Computed values

At the GFN1-xTB (tight binding) level, InAl$_{2}$P$_{2}$As [P3m1] (remark: without LO-TO splitting) shows a highest zone-center phonon of 377 cm-1.
According to MACE-MPA-0+D3(BJ) (machine-learned potential), NaZnP [P$\bar{6}$m2] (remark: without LO-TO splitting) has a highest zone-center phonon of 329 cm-1.
According to HSE06 hybrid DFT, La$_{2}$Fe$_{2}$Al$_{2}$C [C2/m] (+1.6% biaxial strain in the (001) plane) (remark: without LO-TO splitting) has a highest zone-center phonon of 809 cm-1.
At the PET-OMAD-S (machine-learned potential) level, Au$_{2}$CdSiSe$_{4}$ [I$\bar{4}$2m] (remark: without LO-TO splitting) shows a highest zone-center phonon of 376 cm-1.
According to r2SCAN meta-GGA, InAl4Sb5 [Cm] (on the lattice of GaAl4Sb5) (remark: without LO-TO splitting) has a highest zone-center phonon of 333 cm-1.
At the r2SCAN meta-GGA level, CaCdBi [I4/mmm] (remark: without LO-TO splitting) shows a highest zone-center phonon of 177 cm-1.
According to PET-MAD-S 1.6 (machine-learned potential), zincblende MgSe [F$\bar{4}$3m] (+0.75% biaxial strain in the (111) plane) (remark: without LO-TO splitting) has a highest zone-center phonon of 272 cm-1.
At the r2SCAN meta-GGA level, VPd2Au [P4/mmm] (+0.75% uniaxial strain along [100]) (remark: without LO-TO splitting) shows a highest zone-center phonon of 272 cm-1.
According to HSE06 hybrid DFT, CuAu-type NbIr (remark: without LO-TO splitting) has a highest zone-center phonon of 210 cm-1.
At the GGA-PBEsol level, ordered In$_{0.75}$Ga$_{0.25}$P$_{0.5}$As$_{0.5}$ [Amm2] (+1.12% shear strain between [100] and [010]) (remark: doubtful: the differences between the cells may be largely numerical noise or rounding; without LO-TO splitting) shows a highest zone-center phonon of 324 cm-1.
Experimentally, Sb (R-3m) has a highest zone-centre phonon of 150 cm⁻¹ (at room temperature, by Raman spectroscopy, on crystalline antimony of 99.999% purity). According to HSE06 hybrid DFT, A7 Sb (+1.5% biaxial strain in the (10-10) plane) (remark: without LO-TO splitting) has a highest zone-center phonon of 168 cm-1.
At the GGA-PBEsol level, Ca2Co4B4ON [Cmmm] (+2.4% uniaxial strain along [100]) (remark: without LO-TO splitting) shows a highest zone-center phonon of 1207 cm-1.